{"formula": "Ge3Si5", "sg": "Amm2", "case": "+1% biaxial strain in the (100) plane", "xc": "DFT-PBEsol", "remark": "doubtful: the gap is so narrow that the bands may be inverted", "me* [m_0]": 0.39}
{"formula": "C2Ge3S2", "sg": "P3", "case": "+3% biaxial strain in the (0001) plane", "xc": "DFT-PBEsol", "volume per atom [Å^3/atom]": 20}
{"formula": "α-CdO4S", "case": "-1.5% biaxial strain in the (001) plane", "xc": "DFT-PBE", "volume per atom [Å^3/atom]": 13, "experiment": "unstrained CdO4S (Pmn21): volume = 12.12 Å³/atom (diffraction)"}
{"formula": "B3In4N8Y", "sg": "P3m1", "xc": "MACE-MPA-0 (machine-learned potential)", "lowest zone-center optical phonon frequency (negative if imaginary) [cm⁻¹]": -377.5}
{"formula": "Bi2GeTe4", "case": "two-dimensional crystal", "xc": "SCAN", "mh* (harmonic average over directions) [m_0]": 0.452}
{"formula": "ordered Cd0.5Zn0.5Sn0.5Ge0.5O3", "sg": "R3", "xc": "DFT-PBEsol", "volume per atom [Å^3/atom]": 11}
{"formula": "Sc3AlB2N6", "sg": "Cm", "xc": "rev-vdW-DF2", "mass density [g/cc]": 3.023, "average nearest-neighbor distance ⟨dNN⟩ [Å]": 1.712, "a-axis length [Å]": 13.87, "cell length b [Å]": 2.929, "lattice constant c [Å]": 8.095, "lattice angle β of the conventional cell [degrees]": 116.6}
{"formula": "Na4RuPtSb4", "sg": "C2/m", "xc": "r2SCAN+rVV10", "calculated energy band gap [eV]": 0.0}
{"formula": "CdSe3Te4Zn6", "sg": "R3m", "case": "+2% biaxial strain in the (0001) plane", "xc": "DFT-PBEsol", "total energy per atom referenced to zero strain [meV/atom]": 6.047, "average of the two in-plane principal stresses (tension taken as positive) [GPa]": 1.899}
{"formula": "FeLi2MnO4", "sg": "P2", "case": "+1.5% uniaxial strain along [010]", "xc": "DFT-PBEsol", "volume per atom [Å^3/atom]": 9}
{"formula": "CdO", "sg": "F-43m", "case": "+2% biaxial strain in the (110) plane, other dimensions held", "xc": "DFT-PBEsol", "average nearest-neighbor distance ⟨dNN⟩ [Å]": 2.226, "smallest first-neighbour distance of oxygen [Å]": 2.226, "longest O–X distance (X = first-shell neighbor) [Å]": 2.227}
{"formula": "WMoS2Se2", "sg": "Pm", "xc": "vdW-DF-cx", "remark": "doubtful", "me* [m_0]": 0.56}